LaOs₂GeSi (I4mm, no. 107)
functional: r²SCAN
net magnetic moment μ: 0.00 μ_B/atom

monoclinic indium niobate
functional: r²SCAN
G-modulus: 68 GPa
E: 181 GPa

SrB₂S₄ (P2₁/c, no. 14)
functional: r²SCAN
average volume per atom: 19.0 A^3/atom
experiment: volume 18.67 Å³/atom (diffraction)

CsNdTe2 (Fd-3m), (100) surface
functional: r²SCAN+rVV10
remark: 4f levels left out
electron affinity at the semilocal level: 3.15 eV
semilocal IP: 4.42 eV